Computed values

## SrPtZnAs₂ (strontium platinum zinc arsenide) in I-4m2, #119
PET-MAD-S 1.6 (machine-learned potential) results
G_VRH: 12.42 GPa
VRH-averaged elastic modulus E: 34.78 GPa
elastic stiffness c11: 116.2 GPa
elastic stiffness c12: 35.20 GPa
elastic stiffness c13: 52.68 GPa
elastic stiffness c33: 53.62 GPa

## intermetallic PdCu in Pnma, #62
r2SCAN results
theoretical density: 10.57 g/cm3
mean nearest-neighbour distance: 2.550 Å
lattice parameter a: 9.497 Å
unit-cell parameter b: 4.322 Å
c: 5.202 Å
minimum distance from Pd to any other atom: 2.534 Å

## Ca₄PS₂Cl in I4/mmm, #139
r2SCAN results
formation enthalpy: -2.19 eV per atom

## Mo₂ZnC (molybdenum zinc carbide) in R-3m, #166
rev-vdW-DF2 results
formation enthalpy: 0.01 eV per atom

## Co2In2SnSb in R3m
r2SCAN results
K0: 100 GPa

## intermetallic ZrCrAl₆ in P4/mmm, #123
optB88-vdW+SOC results
net magnetic moment μ: 0.19 μB per atom

## KH₃NBr in P2₁, #4
HSE06 results
calculated band gap: 5.40 eV

## YTaO4 in Cmc21, -1.5% uniaxial strain along [001]
TASK results
calculated band gap: 4.69 eV
measured: unstrained YTaO4 (phase not stated): optical gap = 5.2 eV (luminescence excitation spectrum)

## C₂Si₃ in Imma, #74, pressurized to 3 GPa
PBEsol results
N(E) within ~0.2 eV of EF: 0.222 states/eV per atom

## intermetallic Er₃Co₂Zn in P4/mmm, #123
PBEsol results
formation enthalpy: -0.20 eV per atom

## NaNbO3 in Pm-3m, at 2 GPa
WC results
calculated smallest direct gap: 2.412 eV
measured: NaNbO3 (Pbcm) at ambient pressure: smallest direct gap = 4.45 eV (295 K, spectroscopic ellipsometry)

## Co2Te in Cmcm
HSE06 results
net magnetic moment μ: 1.11 μB per atom